First-principles data

When zinc-blende CdTe is calculated with DFT (PBEsol), the unit-cell parameter a is 6.500 Å, the crystallographic density Dx is 5.804 g cm⁻³, the average nearest-neighbor distance is 2.815 Å and the minimum distance from Cd to any other atom is 2.815 Å. Experimentally, it has a = 6.481 Å (zincblende, 300 K) and a density of 5.86 g/cm³ (300 K).

We ran DFT (PBEsol) on Mg2SiO4 (Fd-3m) (+0.8% uniaxial strain along [001]) and found that its lowest optical phonon frequency at Γ (imaginary shown as negative) is 198.0 cm^-1, its lattice thermal conductivity (κxx + κyy + κzz)/3 at room temperature is 30.04 W m-1 K-1, its in-plane (⊥ c) lattice thermal conductivity at room temperature is 30.45 W m-1 K-1, its κL,c(300 K) is 29.22 W m-1 K-1 and its Tr(κL)/3 at room temperature with zero isotopic mass variance is 30.90 W m-1 K-1. In the lab, unstrained Mg2SiO4 (forsterite, Pnma) shows a thermal conductivity of 5.03 W/(m K) (293 K), a thermal conductivity of 5.15 W/(m K) (295 K) and a thermal conductivity of 3.46 W/(m K) (ceramic).

We ran DFT (PBEsol) on body-centered cubic Rb and found that its electron-phonon coupling parameter is 0.165 and its electronic mean free path ℓ at room temperature is 19.06 nm.

We ran rev-vdW-DF2 on AgCuAl (F-43m, cubic) and found that its density of states within about 0.2 eV of the Fermi energy is 0.398 states/eV per atom and its avg. Fermi velocity vF is 11.18 10⁵ m/s.

When Pt2Cu3 (P-3m1, trigonal) is calculated with WC (remark: doubtful), the density of states within about 0.2 eV of the Fermi energy is 0.696 states/eV per atom.

When AlB2-type HfB2 (P6/mmm) (at 10 GPa) is calculated with DFT (r2SCAN), the density of states within about 0.2 eV of the Fermi energy is 0.094 states/eV per atom.

We ran RPBE on CrB-type ScSi (Cmcm, orthorhombic) and found that its density of states within about 0.2 eV of the Fermi energy is 0.534 states/eV per atom and its avg. Fermi velocity vF is 4.216 10⁵ m/s.

We ran DFT (PBEsol) on TaNbAl2 (Fm-3m) and found that its density of states within about 0.2 eV of the Fermi energy is 1.027 states/eV per atom, its avg. Fermi velocity vF is 4.081 10⁵ m/s, its unscreened plasma energy averaged over polarisation directions is 5.941 eV and its ρ0λ averaged over transport directions is 7.011 10⁻¹⁶ Ω m².

When ScCuS2 (P3m1, trigonal) is calculated with PET-MAD-S 1.6 (machine-learned potential), the lattice thermal conductivity (κxx + κyy + κzz)/3 at room temperature is 4.395 W m-1 K-1, the in-plane (⊥ c) lattice thermal conductivity at room temperature is 4.776 W m-1 K-1, the κL,c(300 K) is 3.632 W m-1 K-1 and the Tr(κL)/3 at room temperature with zero isotopic mass variance is 4.416 W m-1 K-1.

We ran mBJ on HgZn2Se2Te (P3m1, trigonal) and found that its calculated band-gap energy is 1.12 eV.

We ran PET-MAD-S 1.6 (machine-learned potential) on Al2PSb (P3m1, trigonal) (P = 0.5 GPa) and found that its lattice thermal conductivity (κxx + κyy + κzz)/3 at room temperature is 31.41 W m-1 K-1, its in-plane (⊥ c) lattice thermal conductivity at room temperature is 34.73 W m-1 K-1, its κL,c(300 K) is 24.77 W m-1 K-1 and its Tr(κL)/3 at room temperature with zero isotopic mass variance is 31.97 W m-1 K-1.

When NiCu2Ag (P4/mmm, tetragonal) (using the NiCu2Zn cell parameters) is calculated with LDA (VWN), the total magnetic moment per atom is 0.00 μB per atom.

We ran PET-OMAD-S (machine-learned potential) on LaYSn6 (Fm-3m, cubic) and found that its mean atomic volume is 25.9 Å3/atom.

We ran DFT (PBEsol) on zinc-blende AlAs (F-43m, cubic) and found that its unit-cell parameter a is 5.674 Å, its crystallographic density Dx is 3.706 g cm⁻³, its average nearest-neighbor distance is 2.457 Å, its minimum first-shell coordination distance d_min of Al is 2.457 Å and its maximum first-shell bond length around aluminum is 2.457 Å. Experimentally, it has a = 5.66 Å (298 K) and a density of 3.76 g/cm³ (zincblende, calculated from lattice parameter).

When antifluorite Na2S is calculated with PBE+D3(BJ), the mean atomic volume is 22.2 Å3/atom. Experimentally, it has a volume of 23.39 Å³/atom (diffraction).

When 2H-SnS2 (P-3m1, trigonal) (+1% (0001) biaxial strain) is calculated with GW (G0W0 from PBE), the calculated band-gap energy is 1.80 eV. As measured, unstrained SnS2 (P-3m1) has a band gap of 2.28 eV (single crystal, XPS and inverse photoemission).